DFT results

According to MACE-MPA-0 (machine-learned potential), tetragonal Ca2K2AsP (P4mm, tetragonal) (remark: without LO-TO splitting) has a highest optical phonon frequency at Γ of 230 cm⁻¹. According to MACE-MPA-0 (machine-learned potential), perovskite-type Rh3LaB (remark: without LO-TO splitting) has a highest optical phonon frequency at Γ of 413 cm⁻¹. At the SevenNet-l3i5 (machine-learned potential) level, orthorhombic PbBeSeS (Pmm2, orthorhombic) (remark: without LO-TO splitting) shows a highest optical phonon frequency at Γ of 521 cm⁻¹. At the PET-OMAD-S (machine-learned potential) level, tetragonal CdAgHf2 (P4mm, tetragonal) (+3% biaxial strain in the (001) plane) (remark: without LO-TO splitting) shows a highest optical phonon frequency at Γ of 156 cm⁻¹. At the LDA level, B2 caesium chloride (at 1.5 GPa) (remark: without LO-TO splitting) shows a highest optical phonon frequency at Γ of 129 cm⁻¹. Measurements on CsCl (Pm-3m) find a highest zone-centre phonon of 101 cm⁻¹ (film, far-infrared transmission). According to PET-OMat-S (machine-learned potential), orthorhombic SnCd3S4 (Cmmm, orthorhombic) (remark: without LO-TO splitting) has a highest optical phonon frequency at Γ of 236 cm⁻¹. At the GGA-PBEsol level, trigonal SiGe (P3m1, trigonal) (+2% biaxial strain in the (0001) plane) (remark: without LO-TO splitting) shows a highest optical phonon frequency at Γ of 468 cm⁻¹. Measurements on Si0.5Ge0.5 (diamond-type random alloy, Fd-3m) find a highest zone-centre phonon of 490 cm⁻¹ (film, 300 K, Raman scattering). At the GGA-PBEsol level, rhombohedral lithium indate (LiInO2) (R-3m, rhombohedral) (-1.5% uniaxial strain along [0001]) (remark: without LO-TO splitting) shows a highest optical phonon frequency at Γ of 487 cm⁻¹. At the MACE-MPA-0 (machine-learned potential) level, monoclinic Zr3Si3N8 (C2, monoclinic) (remark: without LO-TO splitting) shows a highest optical phonon frequency at Γ of 761 cm⁻¹. At the LDA level, NaCl-type hafnium(IV) carbide (remark: without LO-TO splitting) shows a highest optical phonon frequency at Γ of 458 cm⁻¹. At the GGA-PBE level, wurtzite magnesium telluride (-3% biaxial strain in the (10-10) plane) (remark: without LO-TO splitting) shows a highest optical phonon frequency at Γ of 262 cm⁻¹. At the MACE-MPA-0 (machine-learned potential) level, monoclinic VTiZr2Si8 (P2, monoclinic) (remark: without LO-TO splitting) shows a highest optical phonon frequency at Γ of 364 cm⁻¹. According to RPBE, CdZn3SeTe3 (Pmm2) (remark: without LO-TO splitting) has a highest optical phonon frequency at Γ of 195 cm⁻¹. At the LDA level, tetragonal hafnium zirconate (HfZrO4) (P-4m2, tetragonal) (remark: without LO-TO splitting) shows a highest optical phonon frequency at Γ of 669 cm⁻¹. According to PBE+D3(BJ), 2H-tungsten(IV) selenide (+1.2% biaxial strain in the (0001) plane) (remark: without LO-TO splitting) has a highest optical phonon frequency at Γ of 302 cm⁻¹. In experiments on unstrained WSe2 (P63/mmc), the highest zone-centre phonon is 310 cm⁻¹ (resonant Raman scattering). At the GGA-PBEsol level, LaHF (F-43m) (at 12 GPa) (remark: without LO-TO splitting) shows a highest optical phonon frequency at Γ of 1013 cm⁻¹. At the r²SCAN level, orthorhombic strontium titanium trioxide (SrTiO3) (Amm2, orthorhombic) (+1.6% uniaxial strain along [100], other dimensions held) (remark: without LO-TO splitting) shows a highest optical phonon frequency at Γ of 543 cm⁻¹. In the lab, unstrained SrTiO3 (cubic perovskite, Pm-3m) shows a highest zone-centre phonon of 546 cm⁻¹ (earlier experimental reports). According to GGA-PBE, orthorhombic titanium monosilicide (TiSi) (Cmmm, orthorhombic) (remark: without LO-TO splitting) has a highest optical phonon frequency at Γ of 352 cm⁻¹. At the GGA-PBEsol level, cubic CsPbBr3 (Pm-3m) (+3% uniaxial strain along [110]) (remark: without LO-TO splitting) shows a highest optical phonon frequency at Γ of 102 cm⁻¹. According to GGA-PBE, trigonal Sn2PdAu (P-3m1, trigonal) (on the lattice of AuCuSn2) (remark: without LO-TO splitting) has a highest optical phonon frequency at Γ of 229 cm⁻¹. At the PET-MAD-S 1.6 (machine-learned potential) level, orthorhombic SnGeO4 (Cmmm, orthorhombic) (remark: without LO-TO splitting) shows a highest optical phonon frequency at Γ of 803 cm⁻¹. At the MACE-MPA-0 (machine-learned potential) level, rhombohedral ScInO3 (R32, rhombohedral) (remark: without LO-TO splitting) shows a highest optical phonon frequency at Γ of 590 cm⁻¹. At the PET-MAD-S 1.6 (machine-learned potential) level, trigonal TiSiC2 (P3m1, trigonal) (-0.5% uniaxial strain along [0001]) (remark: without LO-TO splitting) shows a highest optical phonon frequency at Γ of 789 cm⁻¹. According to PET-OMat-S (machine-learned potential), monoclinic Co4YCeSi4 (C2/m, monoclinic) (remark: without LO-TO splitting) has a highest optical phonon frequency at Γ of 388 cm⁻¹.